Simulation summary

compound & symmetry & case & theory & remark & result & measured \\
\hline
Mo4 S7 Se1 & Cm & - & PBE+D3(BJ) & - & calculated band gap 0.73 eV & - \\
willemite-II Si3N4 & I-43d & +3% biaxial strain in the (111) plane, other dimensions held & r2SCAN & - & mean electronic relative permittivity 4.543 & unstrained Si3N4 (P63/m): electronic permittivity 4 \\
Al5 As1 In1 Sb5 & Cm & - & PET-OMAD-S (machine-learned potential) & - & elastic Debye temperature 261.9 K & - \\
yttrium nickel bismuth antimonide Y$_2$Ni$_2$BiSb & R3m & - & PBEsol & - & lattice constant a 4.475 Å; lattice constant c 21.94 Å; density 8.196 g/cm³; mean distance to the nearest neighbour 2.705 Å & - \\
tungsten molybdenum sulfide WMoS$_4$ & - & two-dimensional crystal, -0.75% uniaxial strain in its plane, at right angles to a shortest lattice vector & r2SCAN & - & electron affinity 4.21 eV & - \\
zinc blende gallium nitride & F$\bar{4}$3m & - & GFN1-xTB (tight binding) & - & volume 12.9 Å³ per atom & GaN (P63mc): volume 11.52 Å³/atom (diffraction) \\
Cd1 Cl1 Ge1 P1 & P3m1 & - & PET-OMat-S (machine-learned potential) & doubtful: it includes the strain energy of another functional's geometry & energy of formation -0.05 eV per atom & - \\
Ca1 Hf1 O6 Pb1 Zr1 & F$\bar{4}$3m & - & PBEsol & - & calculated smallest direct gap 3.002 eV & - \\
elpasolite Rb$_2$KInF$_6$ & - & - & mBJ & - & calculated smallest direct gap 8.905 eV & - \\
tungsten molybdenum sulfide WMo$_3$S$_8$ & Pmm2 & +1.5% biaxial strain in the (010) plane & r2SCAN+D3(BJ) & - & mean electron mass 0.60 electron masses & - \\
HgO & P3221 & +1.5% uniaxial strain along [1-100] & MACE-MPA-0+D3(BJ) (machine-learned potential) & - & volume 17.0 Å³ per atom & unstrained HgO (Imm2): volume 16.13 Å³/atom (diffraction) \\
InGaO3 & R3c & +0.8% biaxial strain in the (0001) plane & r2SCAN & - & calculated band gap 2.34 eV & unstrained InGaO3 (β-Ga2O3 type, C2/m): band gap 3.3 eV (approximate) \\
Au1 O2 Sb1 & P4mm & - & SevenNet-l3i5 (machine-learned potential) & - & volume 14.9 Å³ per atom & - \\
Ge1 Si1 & P3m1 & - & MACE-MPA-0 (machine-learned potential) & - & volume 21.8 Å³ per atom & - \\
zinc-blende CdS & F-43m & +1.5% biaxial strain in the (111) plane & RPBE+D3 & doubtful & mean electronic relative permittivity 6.000; long-wavelength refractive index (mean over directions) 2.449 & unstrained CdS (hawleyite, F-43m): refractive index 2.5 (at 589 nm); unstrained CdS (zincblende, F-43m): electronic permittivity 5.27 \\
InAlN2 & Pmn21 & - & PBE & - & longest distance from In to its first shell of neighbours 2.196 Å & - \\
intermetallic Ag$_3$CuNi$_2$Sn$_2$ & P$\bar{4}$m2 & +1.6% uniaxial strain along [100] & r2SCAN & - & density of states within about 0.2 eV of the Fermi level 0.421 states/eV per atom & - \\
Ge1 O8 Si1 Sn2 & Pm & +1.5% biaxial strain in the (001) plane, other dimensions held & PBE & - & mean electron mass 0.20 electron masses & - \\
intermetallic Fe$_5$Pt$_3$Ni$_4$ & Pm & -2.4% biaxial strain in the (001) plane & MACE-MPA-0 (machine-learned potential) & - & volume 12.4 Å³ per atom & - \\
Sn3GeO8 & Immm & - & HSE06@PBE & - & calculated smallest direct gap 2.429 eV & - \\
Pb2TlTaO6 & Fm-3m & - & PBE & doubtful & hole mass (harmonic mean over directions) 0.645 m_e & - \\
tetragonal zirconia & - & at 8 GPa & LDA & doubtful & hole mass (harmonic mean over directions) 1.114 m_e & - \\
lithium tantalum niobium oxide Li$_2$TaNbO$_6$ & P4/m & - & MS2 & - & calculated band gap 2.26 eV & - \\
manganese iron gallium germanide Mn$_3$Fe$_3$GaGe & P4mm & +1.5% biaxial strain in the (001) plane & PBE & - & volume 12.2 Å³ per atom & - \\
C1 Nb1 Pb1 Sn1 & P3m1 & at 3 GPa & SCAN & - & density of states within about 0.2 eV of the Fermi level 0.650 states/eV per atom; mean Fermi velocity 3.741 10⁵ m/s & - \\
Al1 As1 In2 P2 & I$\bar{4}$m2 & - & r2SCAN+D3(BJ) & doubtful: it includes the strain energy of another functional's geometry & energy of formation -0.47 eV per atom & - \\
Hf1 Pt1 S2 Se2 & P2/m & - & MACE-MPA-0+D3(BJ) (machine-learned potential) & - & shear modulus (Hill average) 18.68 GPa; Young's modulus (Hill average) 49.06 GPa; Poisson's ratio (Hill average) 0.314 & - \\
Mg2 S1 Sn2 Te3 & Pmmm & - & PBE & - & density of states within about 0.2 eV of the Fermi level 0.105 states/eV per atom & - \\
intermetallic IrAg$_3$ & Cmmm & at 4 GPa & LAK & - & density of states within about 0.2 eV of the Fermi level 0.560 states/eV per atom; mean Fermi velocity 5.694 10⁵ m/s & - \\
potassium tantalum oxide K$_3$TaO$_8$ & I$\bar{4}$2m & -0.75% biaxial strain in the (001) plane & r2SCAN+D3(BJ)-ATM & - & lowest optical phonon at the zone centre (negative if imaginary) 45.97 cm⁻¹; mean electronic relative permittivity 2.642; long-wavelength refractive index (mean over directions) 1.625; birefringence (extraordinary less ordinary index) 0.023 & - \\
TaSiCSn & P3m1 & at 20 GPa & RPBE & - & density of states within about 0.4 eV of the Fermi level 0.633 states/eV per atom & - \\
TaNb2N3 & P-6m2 & +0.75% biaxial strain in the (0001) plane & PBEsol & - & lattice constant a 2.953 Å; lattice constant c 8.564 Å; density 10.49 g/cm³; mean distance to the nearest neighbour 2.221 Å; shortest distance from Ta to its first shell of neighbours 2.220 Å; longest distance from Ta to its first shell of neighbours 2.220 Å & - \\